| compound | space group | measured | method | result |
|---|---|---|---|---|
| Zr2Cu2Ga | No. 127 | - | linear response in PBEsol | electron-phonon coupling λ 0.41 |
| γ-GaSe | R3m | - | a fit to the RPA's screening (on r2SCAN's bands) | inverse range of the screening 1.20 Å⁻¹ |
| NaSr2SbO | No. 123 | - | DD-RSH-CAM with spin-orbit coupling | theoretical band gap 1.10 eV |
| double perovskite Ba2MgMoO6 | - | band gap = 2.7 eV (powder, diffuse reflectance) | HSE06 | theoretical least direct gap 3.62 eV; density 6.19 g/cm³; energy above competing phases -23 meV/atom |